Simulation summary

* SrCaF4 [R-3m]: DFT (r2SCAN) (remark: doubtful: it includes the strain energy of another functional's geometry) formation energy -4.24 eV/atom
* Li3In2 [R-3m]: DFT-PBE formation energy -0.31 eV/atom [observed: formation enthalpy -130.5 kJ/mol (298 K, solution calorimetry in liquid tin)]
* Sr2NbZrO6 [P4/mmm]: DFT-PBE formation energy -3.22 eV/atom
* ordered Mg0.5Zn0.5O [Pmn21]: DFT (LDA) formation energy -2.35 eV/atom
* Dy2FeNi2B6 [Cmmm]: DFT-PBE formation energy -0.52 eV/atom
* ordered Mg0.5Hg0.5S [R3m]: MACE-MPA-0 (machine-learned potential) formation energy -0.77 eV/atom
* Sc3AlO6 [Cm]: MACE-MPA-0 (machine-learned potential) formation energy -3.48 eV/atom
* BaSiO3 [Amm2]: AM05 formation energy -2.68 eV/atom [observed: BaSiO3 (P212121): formation enthalpy -1623.6 kJ/mol (298 K)]
* ordered SnS0.8Te0.2 [I4/m]: DFT (LDA) formation energy -0.40 eV/atom
* B3SbN2As2 [P3m1]: AM05 (remark: doubtful: it includes the strain energy of another functional's geometry) formation energy 0.25 eV/atom
* VSeTe, ultrathin sheet: MACE-MPA-0 (machine-learned potential) formation energy -0.53 eV/atom
* GeZr2TiO8 [P-4m2]: DFT (r2SCAN) (remark: doubtful: it includes the strain energy of another functional's geometry) formation energy -2.99 eV/atom
* ordered Ta0.5Nb0.5O2 [Cmmm]: DFT-PBEsol (remark: doubtful: it includes the strain energy of another functional's geometry) formation energy -2.64 eV/atom
* CSi3O8 [P3m1]: r²SCAN+rVV10 formation energy -2.35 eV/atom
* LuInGa2O6 [R3]: DFT-PBEsol formation energy -2.31 eV/atom
* ordered PbS0.2Te0.8 [I4/mmm]: DFT-PBEsol (remark: doubtful: it includes the strain energy of another functional's geometry) formation energy -0.36 eV/atom
* lanthanum orthoniobate (LaNbO4) [P-4m2]: DFT-PBE (remark: doubtful: it includes the strain energy of another functional's geometry) formation energy -2.78 eV/atom
* CdHgSeTe [R3m]: SevenNet-0 (machine-learned potential) formation energy -0.37 eV/atom
* Co4TiAl3 [Im-3m]: DFT (r2SCAN) formation energy -0.54 eV/atom
* Si5NbC3N3 [P3m1]: DFT-PBE formation energy 0.00 eV/atom
* RuNiCu2 [Pmm2]: DFT-PBE formation energy 0.16 eV/atom
* SnSSe [P3m1], P3m1 chemical order, 10% hetero-pairs: PET-OMat-S+D3(BJ) (machine-learned potential) formation energy -0.45 eV/atom
* Ga6AsSb5 [Cm]: DFT (LDA) (remark: doubtful: it includes the strain energy of another functional's geometry) formation energy -0.16 eV/atom
* WFe2Al [Fm-3m]: DFT (r2SCAN) (remark: not the ground state) formation energy -0.03 eV/atom